Calculated properties

HfS2Se4Zr2 [P3m1, #156]
functional: DFT-LDA
average volume per atom: 22.7 Å³ per atom

S2Se4Ta2V [P3m1, #156]
functional: rev-vdW-DF2
average volume per atom: 21.0 Å³ per atom

CuIr4NiW2 [P4/nmm, #129], (001)-plane biaxial strain: -1.5%
functional: r2SCAN meta-GGA
average volume per atom: 13.7 Å³ per atom

In2NiYb [Cmcm, #63], -1% [010] uniaxial strain
functional: r2SCAN meta-GGA
average volume per atom: 20.6 Å³ per atom
expt.: unstrained In2NiYb (Cmcm): volume 21.08 Å³/atom (diffraction)